With HSE06@PBE, we obtain for Mg2LaSbO6 (R-3) a calculated energy band gap of 5.21 eV.

Calculations on K3SbS4 (Cmc21) (+2% biaxial strain in the (001) plane) with DFT-LDA yield a calculated smallest valence-to-conduction band gap at the same k-point of 1.924 eV.

With MACE-MPA-0 (machine-learned potential), we obtain for simple cubic antimony a cell volume per atom of 30.0 Å³/atom. Experiment gives it a volume of 31.55 Å³/atom (diffraction).

With SevenNet-0+D3(BJ) (machine-learned potential), we obtain for BaCaTi2O6 (P4mm) (remark: without LO-TO splitting) a highest phonon wavenumber at q = 0 (without LO–TO splitting) of 806 cm^-1.

Calculations on GaLuO3 (R-3) with GGA-PBE yield a mass per unit volume of 8.248 g cm⁻³, an average nearest-neighbor distance ⟨dNN⟩ of 2.022 angstrom, a unit-cell edge length a of 5.343 angstrom, a unit cell dimension c of 14.30 angstrom and an average distance from the Lu site to its 6 nearest neighbors of 2.227 angstrom. Experiment gives GaLuO3 (phase not stated) a density of 8.8 g/cm³.

With mBJ, we obtain for KPS₃ (C2/m, no. 12) a hole effective mass (harmonic mean over directions) of 2.368 m0.

With WC, we obtain for GeSb2Te4 (R-3m) (-0.5% biaxial strain in the (0001) plane) (remark: doubtful) a density of states N(E) averaged over approximately EF ± 0.2 eV of 0.330 states/eV per atom.

With r²SCAN, we obtain for Al₃As₂Sb (Cm, no. 8) (+2% biaxial strain in the (001) plane) a cell volume per atom of 25.5 Å³/atom.

Calculations on the cobalt nickel arsenide CoNiAs₂ (P3̄m1, no. 164) (-2.4% uniaxial strain along [11-20], other dimensions held) with GGA-PBE yield a lowest zone-center optical phonon frequency (negative if imaginary) of 122.6 cm^-1.

With GGA-PBEsol, we obtain for indium niobate (P4̄m2, no. 115) a cell volume per atom of 11.2 Å³/atom. Experimentally, InNbO4 (P2/c) has a volume of 11.96 Å³/atom (diffraction).

With GGA-PBEsol, we obtain for IrCo3 (Cmmm) a unit-cell edge length a of 5.064 angstrom, a b lattice parameter of 7.076 angstrom, a unit cell dimension c of 2.562 angstrom, a mass per unit volume of 13.35 g cm⁻³, an average nearest-neighbor distance ⟨dNN⟩ of 2.525 angstrom and a shortest Ir nearest-neighbour distance of 2.525 angstrom.

With GGA-PBE, we obtain for SnGe (I-4m2) (+3.6% uniaxial strain along [110], other dimensions held) an average nearest-neighbor distance ⟨dNN⟩ of 2.924 angstrom, a shortest Sn nearest-neighbour distance of 2.924 angstrom and a d_max from Sn to its first coordination shell of 3.100 angstrom.

Calculations on monoclinic B₃Ni₄ with GGA-PBE (remark: doubtful: it includes the strain energy of another functional's geometry) yield a formation energy from the elements of -0.26 eV per atom. Experiment gives B3Ni4 (orthorhombic, Pnma) a formation enthalpy of -179.1 kJ/mol (298 K).

With DFT-LDA, we obtain for boron arsenide (P6₃/mmc, no. 194) (+3% biaxial strain in the (0001) plane) a calculated energy band gap of 0.00 eV. As measured, unstrained BAs (cubic (zinc blende), F-43m) has a band gap of 1.82 eV (single crystal, 300 K, UV-visible absorption).

With GGA-PBEsol, we obtain for the Mn-Fe-Pt-Ni compound MnFe₂Pt₃Ni₆ (Pmm2, no. 25) (+3.6% biaxial strain in the (100) plane, other dimensions held) a magnetic moment of 1.22 Bohr magnetons per atom.

Calculations on the V-Zn compound VZn₃ (Pm3̄m, no. 221) (-4.5% biaxial strain in the (001) plane) with DFT-LDA yield a cell volume per atom of 12.3 Å³/atom. When unstrained VZn3 (Pm-3m) is measured, the volume is 14.24 Å³/atom (diffraction).

Calculations on scandium oxide (Pbcn, no. 60) (on the lattice of Y2O3) with GGA-PBEsol yield a me* of 1.74 m0.

With DFT-LDA, we obtain for Mg3Sb2 (P-3m1) (-2.25% biaxial strain in the (0001) plane) (remark: without LO-TO splitting) a highest phonon wavenumber at q = 0 (without LO–TO splitting) of 263 cm^-1.

With TPSS, we obtain for anti-Ruddlesden–Popper Ca4As2O (I4/mmm) (+2% uniaxial strain along [001]) a me* of 0.27 m0.

With SevenNet-0+D3(BJ) (machine-learned potential), we obtain for C₇Si₆Sn (R3m, no. 160) (remark: without LO-TO splitting) a highest phonon wavenumber at q = 0 (without LO–TO splitting) of 864 cm^-1.

With GGA-PBE, we obtain for manganese (Im3̄m, no. 229) (at 3 GPa) a cell volume per atom of 10.9 Å³/atom. When Mn (I-43m) at ambient pressure is measured, the volume is 12.20 Å³/atom (diffraction).

With GGA-PBEsol, we obtain for LiNbO3-type nickel titanate a maximum site-projected spin moment of 1.355 μB. Experiment gives NiTiO3 (ilmenite, R-3) an ordered moment of 2.25 μB (for Ni).

With r²SCAN+D3(BJ), we obtain for rhombohedral CsGeBr3 (R3m) a hole effective mass (harmonic mean over directions) of 0.064 m0.

Calculations on Al₃As₃In₂P₂ (Cm, no. 8) (+1.6% uniaxial strain along [001]) with GGA-PBE yield a cell volume per atom of 24.8 Å³/atom.